Computed values

crystal & symmetry & case & method & remark & computed bandgap energy [eV] & experiment \\
\hline
Pt$_{3}$AgCu$_{4}$In$_{4}$ & P3m1 & constrained to the Ni$_{3}$AgCu$_{4}$In$_{4}$ lattice & PBEsol & - & 0.00 & - \\
ilmenite-type ZnTiO$_{3}$ & R$\bar{3}$ & under biaxial strain of +2% in the (0001) plane & HSEsol & - & 4.71 & unstrained ZnTiO3 (R-3): band gap = 3.06 eV \\
NbTe4 & P4/mcc & -1.5% biaxial strain in the (100) plane & HSE06 & - & 0.00 & unstrained NbTe4 (P4/mcc): band gap = 0 eV (metallic, no gap) \\
Ag$_{5}$Al$_{2}$ & C2/c & - & v2-sregTM & - & 0.00 & - \\
SrLi$_{2}$Y$_{3}$S$_{6}$ & C2/m & - & r²SCAN+SOC & - & 0.00 & - \\
Sn$_{2}$Ge$_{2}$SeTe$_{3}$ & Pm & [010] axis strained uniaxially by +0.8% & r²SCAN0 & - & 1.47 & - \\
SbAs & Pmma & Pmma order with 67% unlike pairs & HSE12s & - & 0.00 & SbAs (R3m): band gap = 0 eV (metallic, no gap) \\
Cd$_{5}$SnS$_{5}$Te & P3m1 & constrained to the Pb$_{5}$SnS$_{5}$Te lattice & LDA & - & 0.44 & - \\
Sc3InSe3S3 & R3 & - & MS0 & - & 1.61 & - \\
SrAuIn & Pnma & +2.25% (001) biaxial strain, out-of-plane dimension fixed & HSE06 & - & 0.00 & - \\
MgZnSe2 & I-42d & - & PBE0 & - & 3.68 & - \\
SnPt$_{2}$Se$_{6}$ & C2/m & - & r²SCAN+rVV10 & - & 0.68 & - \\
C$_{10}$H$_{24}$Cu$_{2}$N$_{4}$O$_{8}$ & P$\bar{1}$ & at 2 GPa & PBEsol+U+SOC & not the ground state & 1.91 & - \\
In$_{2}$VF$_{6}$ & C2/m & AFM stacking of FM (110) layers & HSE06 & - & 0.54 & - \\
In4GaAs4P & R3m & - & PBEsol & - & 0.00 & - \\
Bi$_{6}$In$_{2}$N & Fm$\bar{3}$m & - & HSE06 & - & 0.00 & - \\
BaSrIrMg & R3m & under biaxial strain of +2.4% in the (0001) plane & HSE06 & - & 0.00 & - \\
Al$_{4}$NP$_{2}$As & P3m1 & - & PBEsol & - & 0.00 & - \\
SrTlO6Br & P312 & on the lattice of SrTlO6I & HSE06 & doubtful: two programs disagree under PBEsol & 2.31 & - \\
Ga$_{3}$AlNP$_{3}$ & Pmm2 & constrained to the Ga$_{3}$AlNAs$_{3}$ lattice & HSEsol & - & 1.17 & - \\
Pb$_{6}$Cd$_{4}$Se$_{4}$TeS$_{5}$ & Pm & uniaxial [100] strain of -4.5%, laterally clamped & LDA & - & 0.15 & - \\
CrSi$_{2}$ & Fddd & - & PBEsol+DMFT & - & 0.00 & CrSi2 (C40, P6222): band gap = 0.35 eV (single crystal) \\
Mg$_{2}$HgSnSe$_{4}$ & Pmm2 & - & HSE06 & - & 0.00 & - \\
Sc$_{4}$Hf$_{2}$TlIn & P4/mmm & under biaxial strain of +1.5% in the (001) plane & HSE06 & - & 0.00 & - \\
Na$_{2}$UO$_{4}$ & I4/mmm & - & r2SCAN & - & 2.29 & - \\
CoCuO4 & I41md & - & HSE06 & - & 0.00 & - \\
SiH$_{3}$Cl & Cmc2$_{1}$ & - & revTPSS & - & 6.04 & - \\
HfZr$_{3}$STe$_{7}$ & P3m1 & at 3 GPa & rev-vdW-DF2 & - & 0.00 & - \\
Ba$_{2}$SH$_{2}$ & I4/mmm & constrained to the Ra$_{2}$SH$_{2}$ lattice & r2SCAN & - & 2.64 & - \\
CoMn2NbO6 & P1 & - & HSE06 & - & 1.41 & - \\
Cd$_{2}$Pb$_{8}$Se$_{3}$STe$_{6}$ & Pm & - & SCAN0 & doubtful: the cells may differ in a second way, such as a distortion that only some of them made, so their differences needn't come from the stated change & 1.80 & - \\
CaPbCl4 & C2/m & - & DD-RSH-CAM & - & 5.82 & - \\